Compound	Space group	System	Method	Remark	Result	experimental value
beta-beryllia	-	germanium substitutional on beryllium (GeBe), site fraction 1/16	DSH	-	calculated widest gap near the Fermi level 6.116 eV; calculated gap between filled and empty levels 6.116 eV	undoped BeO (wurtzite, P63mc): band gap = 10.6 eV
In3Ga3As4Sb2	No. 25	phosphorus substitutional on antimony (PSb) (next to 4 In), site fraction 1/4	HSE06 hybrid DFT	-	calculated widest gap near the Fermi level 0.454 eV; calculated gap between filled and empty levels 0.454 eV	-
Na3VF6	P21/c	-	HSE06 hybrid DFT	doubtful	calculated widest gap near the Fermi level 3.715 eV	-
Al5As3Sb2	No. 160	-	mBEEF	-	calculated widest gap near the Fermi level 1.188 eV; calculated gap between filled and empty levels 1.188 eV	-
InAlPAs	No. 24	cadmium substitutional on aluminum (CdAl), site fraction 1/8	HSE06 hybrid DFT	-	calculated widest gap near the Fermi level 1.602 eV; calculated gap between filled and empty levels 0.000 eV	-
Cd3HgZn4Te8	No. 160	-	HSE06 hybrid DFT	-	calculated widest gap near the Fermi level 1.186 eV; calculated gap between filled and empty levels 1.186 eV	-
YSeO3F	No. 11	arsenic substitutional on oxygen (AsO) (3-fold site), As doping level: 8.33%	HSE06 hybrid DFT	-	calculated widest gap near the Fermi level 1.908 eV; calculated gap between filled and empty levels 1.752 eV; net spin moment of the cell 1 μB; largest spin moment on one atom 0.404 μB	-
CdZn2O3	I-4m2	Ga substituting for Zn, 1 in 10	HSE06 hybrid DFT	-	calculated widest gap near the Fermi level 1.462 eV; calculated gap between filled and empty levels 0.000 eV	-
wurtzite-stannite CZGS	-	-	HISS	-	calculated widest gap near the Fermi level 2.381 eV; calculated gap between filled and empty levels 2.381 eV	band gap = 2.07 eV (wurtz-stannite, indirect, E parallel to a, extrapolated to 0 K, polarised optical absorption)
ilmenite LN	-	lanthanum substitutional on niobium (LaNb), site fraction 1/8	WC	-	calculated widest gap near the Fermi level 3.461 eV; calculated gap between filled and empty levels 3.461 eV	undoped LiNbO3 (R3c): optical gap = 3.8 eV (single crystal, approximate, absorption edge at 330 nm)
Sc3In2AlN6	No. 164	neutral vacant indium site (VIn), 36-atom supercell	HSE06 hybrid DFT	doubtful: the moment doesn't fit the electron count, so bands are partly filled on this k-mesh	calculated widest gap near the Fermi level 2.531 eV; calculated gap between filled and empty levels 0.000 eV; net spin moment of the cell 1.5 μB; largest spin moment on one atom 0.188 μB	-
K2ZnBr4	P21/m	-	DFT-LDA	-	calculated widest gap near the Fermi level 3.371 eV; calculated gap between filled and empty levels 3.371 eV	-
Sr2BN2F	No. 62	indium substitutional on strontium (InSr) (9-fold site), site fraction 1/16	r2SCAN+D4	-	calculated widest gap near the Fermi level 1.615 eV; calculated gap between filled and empty levels 0.992 eV	-
calcium selenite (CaSeO3)	No. 14	-	DSH	-	calculated widest gap near the Fermi level 7.607 eV; calculated gap between filled and empty levels 7.607 eV	-
YSc4AlN6	No. 6	-	HISS	-	calculated widest gap near the Fermi level 1.791 eV; calculated gap between filled and empty levels 1.791 eV	-
RbCaBrI2	No. 11	tellurium substitutional on bromine (TeBr), site fraction 1/6	HISS	-	calculated widest gap near the Fermi level 2.273 eV; calculated gap between filled and empty levels 1.724 eV; net spin moment of the cell 1 μB	-